Calculated properties

With G0W0 from r²SCAN, we obtain for Al$_{4}$ZnON$_{4}$ (space group No. 160) a G0W0-corrected r2SCAN minimum direct band gap of 3.51 eV and a minimum direct gap minus fundamental gap from G0W0 on top of r2SCAN of 0.00 eV.
With G0W0 from r²SCAN, we obtain for BeRuSi (space group No. 43) (start: r²SCAN) a G0W0-corrected r2SCAN minimum direct band gap of 1.58 eV and a minimum direct gap minus fundamental gap from G0W0 on top of r2SCAN of 0.39 eV.
As measured, MgSnN2 (alloy, Fm-3m) has a band gap of 2.3 eV. With G0W0 from r²SCAN, we obtain for MgSnN2 (space group R-3m) (start: r²SCAN) a G0W0-corrected r2SCAN minimum direct band gap of 3.64 eV and a minimum direct gap minus fundamental gap from G0W0 on top of r2SCAN of 0.27 eV.
With G0W0 from r²SCAN, we obtain for Mg$_{7}$Ge$_{2}$Bi$_{2}$ (space group No. 115) (start: r²SCAN) a G0W0-corrected r2SCAN minimum direct band gap of 1.10 eV and a minimum direct gap minus fundamental gap from G0W0 on top of r2SCAN of 0.00 eV.
Experiment gives InS (orthorhombic, Pnnm) a smallest direct gap of 2.58 eV (single crystal, 10 K, optical absorption). With G0W0 from r²SCAN, we obtain for indium(II) sulfide (space group No. 160) (start: r²SCAN) a G0W0-corrected r2SCAN minimum direct band gap of 1.99 eV and a minimum direct gap minus fundamental gap from G0W0 on top of r2SCAN of 0.00 eV.
Calculations on K4Pr2Se3S4 (space group P2) (start: r²SCAN) with G0W0 from r²SCAN (remark: 4f levels left out) yield a G0W0-corrected r2SCAN minimum direct band gap of 2.40 eV and a minimum direct gap minus fundamental gap from G0W0 on top of r2SCAN of 0.20 eV.
Calculations on hafnium tungstate (space group No. 164) (start: r²SCAN) with G0W0 from r²SCAN yield a G0W0-corrected r2SCAN minimum direct band gap of 6.42 eV and a minimum direct gap minus fundamental gap from G0W0 on top of r2SCAN of 0.09 eV.
With G0W0 from r²SCAN, we obtain for SiC$_{3}$ (space group No. 216) a G0W0-corrected r2SCAN minimum direct band gap of 2.44 eV and a minimum direct gap minus fundamental gap from G0W0 on top of r2SCAN of 0.30 eV.
As measured, MgSiP2 (I-42d) has a band gap of 2.03 eV (chalcopyrite). Calculations on chalcopyrite magnesium silicon diphosphide (start: r²SCAN) with G0W0 from r²SCAN yield a G0W0-corrected r2SCAN minimum direct band gap of 2.34 eV and a minimum direct gap minus fundamental gap from G0W0 on top of r2SCAN of 0.00 eV.
Calculations on hafnium carbodiimide (space group No. 60) (start: r²SCAN) with G0W0 from r²SCAN yield a G0W0-corrected r2SCAN minimum direct band gap of 4.92 eV and a minimum direct gap minus fundamental gap from G0W0 on top of r2SCAN of 0.03 eV.
Calculations on ZrBi$_{2}$O$_{4}$F$_{2}$ (space group No. 139) (start: r²SCAN) with G0W0 from r²SCAN yield a G0W0-corrected r2SCAN minimum direct band gap of 4.89 eV and a minimum direct gap minus fundamental gap from G0W0 on top of r2SCAN of 0.44 eV.
Calculations on Al$_{5}$Mg$_{6}$CsTe$_{14}$ (space group No. 1) (start: r²SCAN) with G0W0 from r²SCAN yield a G0W0-corrected r2SCAN minimum direct band gap of 3.72 eV and a minimum direct gap minus fundamental gap from G0W0 on top of r2SCAN of 0.03 eV.
With G0W0 from r²SCAN, we obtain for CrBe$_{3}$N$_{4}$ (space group No. 215) (start: r²SCAN) a G0W0-corrected r2SCAN minimum direct band gap of 3.08 eV and a minimum direct gap minus fundamental gap from G0W0 on top of r2SCAN of 0.17 eV.
With G0W0 from r²SCAN, we obtain for TmOsH5 (space group Cmcm) (remark: 4f levels left out) a G0W0-corrected r2SCAN minimum direct band gap of 2.57 eV and a minimum direct gap minus fundamental gap from G0W0 on top of r2SCAN of 0.07 eV.
Calculations on OsBeGe (space group Fdd2) (start: r²SCAN) with G0W0 from r²SCAN yield a G0W0-corrected r2SCAN minimum direct band gap of 1.26 eV and a minimum direct gap minus fundamental gap from G0W0 on top of r2SCAN of 0.00 eV.
With G0W0 from r²SCAN, we obtain for magnesium orthostannate (space group No. 91) a G0W0-corrected r2SCAN minimum direct band gap of 5.88 eV and a minimum direct gap minus fundamental gap from G0W0 on top of r2SCAN of 0.09 eV.
Calculations on WTeSe (space group P-6m2) (start: r²SCAN) with G0W0 from r²SCAN yield a G0W0-corrected r2SCAN minimum direct band gap of 1.10 eV and a minimum direct gap minus fundamental gap from G0W0 on top of r2SCAN of 0.07 eV.
Calculations on SrBa$_{2}$KPOTe (space group No. 44) with G0W0 from r²SCAN yield a G0W0-corrected r2SCAN minimum direct band gap of 2.57 eV and a minimum direct gap minus fundamental gap from G0W0 on top of r2SCAN of 0.00 eV.
Calculations on Sb2O5 (space group C2/c) (start: r²SCAN) with G0W0 from r²SCAN yield a G0W0-corrected r2SCAN minimum direct band gap of 2.71 eV and a minimum direct gap minus fundamental gap from G0W0 on top of r2SCAN of 0.04 eV.
Calculations on Mo$_{2}$ScS$_{4}$Cl$_{3}$ (space group No. 149) (start: r²SCAN) with G0W0 from r²SCAN yield a G0W0-corrected r2SCAN minimum direct band gap of 2.08 eV and a minimum direct gap minus fundamental gap from G0W0 on top of r2SCAN of 0.06 eV.
With G0W0 from r²SCAN, we obtain for Si3H4 (space group P3) a G0W0-corrected r2SCAN minimum direct band gap of 3.35 eV and a minimum direct gap minus fundamental gap from G0W0 on top of r2SCAN of 0.11 eV.
With G0W0 from r²SCAN, we obtain for BeCN$_{2}$ (space group No. 36) (start: r²SCAN) a G0W0-corrected r2SCAN minimum direct band gap of 3.99 eV and a minimum direct gap minus fundamental gap from G0W0 on top of r2SCAN of 1.49 eV.
With G0W0 from r²SCAN, we obtain for BaSr2CaSnSeS4 (space group P1) (start: r²SCAN) a G0W0-corrected r2SCAN minimum direct band gap of 2.75 eV and a minimum direct gap minus fundamental gap from G0W0 on top of r2SCAN of 0.00 eV.
With G0W0 from r²SCAN, we obtain for SiBC$_{2}$ (space group No. 216) a G0W0-corrected r2SCAN minimum direct band gap of 3.62 eV and a minimum direct gap minus fundamental gap from G0W0 on top of r2SCAN of 0.17 eV.